Simulation summary

- Sr2Rh2Ga (space group C2/c): r²SCAN calculated VBM–CBM gap 0.00 eV
- SrNb2O4 (space group Pbcm): r2SCANh calculated VBM–CBM gap 1.86 eV
- double perovskite Ba₂NiWO₆: HSE calculated VBM–CBM gap 4.61 eV [measured: band gap 3.2 eV (powder, UV-visible diffuse reflectance)]
- ZnBeTe₂ (space group #33): r2SCAN+rVV10 calculated VBM–CBM gap 2.29 eV
- Cu₈Hg₄PdGe₃Te₈S₈ (space group #44): r²SCAN calculated VBM–CBM gap 0.00 eV
- Ca8Mg8SbO4(AsO4)7F8 (space group C2): r2SCANh calculated VBM–CBM gap 5.64 eV
- CaPbSnO₃ (space group #62), NM calculation: r²SCAN calculated VBM–CBM gap 2.03 eV
- TlZnF3 (space group Pm-3m): HSE calculated VBM–CBM gap 5.06 eV
- CaLaN₄ (space group #123): r2SCAN+rVV10 calculated VBM–CBM gap 0.00 eV
- LiLuW2O8 (space group P2/c): HSE calculated VBM–CBM gap 5.11 eV
- Cd₁₆Be₇MoO₂₄ (space group #6): HSE calculated VBM–CBM gap 0.00 eV
- Ca₂TmGaSe₅ (space group #36): r2SCAN+rVV10 (remark: 4f levels left out) calculated VBM–CBM gap 1.82 eV